We ran r²SCAN on Mg6 N4 O5 Ta1 Ti2 (space group #164) and found that its smallest principal value of ħω_p is 0.01 eV, its middle principal plasma frequency normalised by the highest is 1, its α_sol (flat surface) is 54 %, its visible light transmittance of a film 200 nm thick is 3 %, its −ε1/ε2 at 555 nm is 0.25 and its reflectance R at λ = 555 nm is 32 %.
We ran r²SCAN on Ir1 Mg2 O6 Tc1 (space group #1) and found that its shear modulus G is 80 GPa and its Young's modulus is 210 GPa.
We ran strained cells' levels (r²SCAN, without spin-orbit coupling) on Ag2 Si1 Te4 Zn1 (space group #7) (temperature: 600, bands: hse06, carriers: electrons, doping: 19) and found that its deformation potential Ξ of the conduction band is 5.8 eV.
We ran r²SCAN on fluorite-type ScH2 and found that its mass per unit volume is 2.89 g/cm^3, its formation energy ΔEcp relative to the most competing phases is -33 meV/atom, its cohesive energy (E_coh) is 3.64 eV atom⁻¹ and its density of states at the Fermi level is 0.22 per eV per atom. In experiments on it, the density is 2.851 g/cm³ (X-ray).
When Zr2Nb6In (space group I4/mmm) is calculated with r²SCAN, the ΔEf is -0.08 eV atom⁻¹.
We ran r²SCAN+rVV10 on Cd2SbI (space group I-42d) and found that its theoretical smallest valence-to-conduction band separation at the same k-point is 1.16 eV.
When La3 O3 Sb1 (space group #15) is calculated with r²SCAN, the bulk modulus B is 57 GPa.
When In1 O2 Sn1 (space group #139) is calculated with r²SCAN, the mass per unit volume is 6.08 g/cm^3 and the formation energy ΔEcp relative to the most competing phases is 47 meV/atom.
When Ba2 Fe4 O1 S5 (space group #25) is calculated with r²SCAN, the volume per atom is 21.6 Å^3/atom.
We ran r²SCAN, from the optical spectrum on Se2 Ta5 (space group #139) and found that its intraband plasma energy ħω_p is 3.73 eV.
We ran r²SCAN+U on Cs4CoTiO6 (space group Amm2) and found that its ΔEf is -1.97 eV atom⁻¹.
We ran HSE on calcite-type FeBO3 (temperature: 300) and found that its τ_4ph⁻¹/τ_tot⁻¹ for heat-carrying phonons at room temperature (HSE06, Boltzmann equation) is 3.9 % and its phonon MFP at 50% of cumulative κL at room temperature from the HSE06 Boltzmann transport equation is 30.2 nm.
We ran PBEsol, with HSE06's band energies on 2H-MoSe2 (space group P63/mmc) and found that its acoustic scattering fraction of the p-type resistivity ρac/ρ (nearest 5%) is 60 %, its τm (holes) is 82 fs, its hole mobility parallel to the c axis of a uniaxial crystal is 100 cm²/Vs, its hole mobility μh along the most favorable axis, calculated with full matrix elements is 180 cm²/Vs, its thermopower magnitude at a hole density of 10¹⁸ cm⁻³ from the same model is 440 uV/K and its HSE06 valence-band density-of-states mass is 0.90 mₑ.
We ran r²SCAN on AlB2-type YB2 (space group #191) and found that its bulk modulus B is 167 GPa.
We ran r²SCAN on Cu4 Si1 Zn3 (space group #166) and found that its root-mean-square band velocity at EF is 13.28 10⁵ m/s, its plasma frequency for light polarized along a is 8.12 eV, its b-axis plasma frequency is 8.12 eV and its c-axis plasma frequency is 7.89 eV.
When Ba1 Pt1 (space group #194) is calculated with r²SCAN+rVV10, the volume per atom is 29.9 Å^3/atom. As measured, it has a volume of 30.01 Å³/atom (293 K, diffraction).
When Mn2AlB2 MAB phase is calculated with GGA-PBEsol, the mass per unit volume is 5.94 g/cm^3, the formation energy ΔEcp relative to the most competing phases is -79 meV/atom and the density of states at the Fermi level is 0.38 per eV per atom.
When the (01-13) surface of NdCu2BS4 (space group P3121) is calculated with r²SCAN (remark: perhaps lowered by a distortion), the γ_surf is 0.68 J/m2.
We ran r²SCAN, from the Fermi surface on In1 S1 (space group #225) and found that its mean free-carrier plasma frequency ωpl is 6.36 eV.
We ran r²SCAN on Cu2 Li1 Mn5 Te8 (space group #115) and found that its shear modulus G is 7 GPa and its Young's modulus is 21 GPa.
We ran r²SCAN+rVV10 on In2SbTe (space group R-3m) and found that its ΔEf is -0.25 eV atom⁻¹.
We ran r²SCAN on Ba1 Bi1 K1(331) (space group #216) and found that its γ_surf is 0.34 J/m2.
We ran r²SCAN on NiTi2O5 (space group C2/c) and found that its volume per atom is 10.3 Å^3/atom.
When Ba1 O8 Re2 (space group #82) is calculated with G0W0@r²SCAN (with r²SCAN's spin-orbit coupling added), the smallest direct bandgap in single-shot GW (G₀W₀) with spin–orbit effects is 7.01 eV and the theoretical Eg,dir − Eg (G0W0+SOC) is 0.03 eV.
When Hf3 N6 Ta1 Ti2 (space group #8) is calculated with r²SCAN, the mass per unit volume is 11.47 g/cm^3, the formation energy ΔEcp relative to the most competing phases is 84 meV/atom, the cohesive energy (E_coh) is 7.18 eV atom⁻¹ and the density of states at the Fermi level is 0.33 per eV per atom.
When LiCu2Sn (space group P63/mmc) is calculated with r²SCAN, the mass per unit volume is 7.00 g/cm^3, the formation energy ΔEcp relative to the most competing phases is 15 meV/atom, the cohesive energy (E_coh) is 3.34 eV atom⁻¹ and the density of states at the Fermi level is 0.21 per eV per atom.
When the (11-21) surface of CsKZn2As2 (space group P-3m1) is calculated with r²SCAN+rVV10, the γ_surf is 0.56 J/m2.
We ran Boltzmann equation in PET-MAD, on a structure that the potential relaxed and DFT didn't on Hf1 O4 Si1 (space group #141) (temperature: 300, grain: 20) and found that its κl,avg (grain size 20 nm, 300 K, MLIP-BTE) is 6.12 W m⁻¹ K⁻¹.
When Sn4S5 (space group I4/m) is calculated with r²SCAN, the volume per atom is 24.4 Å^3/atom.
When Bi3 O2 Sr7 (space group #139) is calculated with r²SCAN+rVV10, the mass per unit volume is 5.94 g/cm^3, the formation energy ΔEcp relative to the most competing phases is 54 meV/atom, the cohesive energy (E_coh) is 3.97 eV atom⁻¹ and the density of states at the Fermi level is 0.32 per eV per atom.
We ran GGA-PBEsol on the (102) surface of Mg5Si3 (space group I4/mcm) and found that its vacuum work function is 3.80 eV.
We ran HSE on Nb3 O13 Sb3 (space group #8) and found that its optical permittivity ε_opt is 4.22, its lowest optical phonon frequency ω_opt(Γ) is -123 1/cm and its top of the phonon spectrum at Γ with the LO–TO correction applied is 929 1/cm.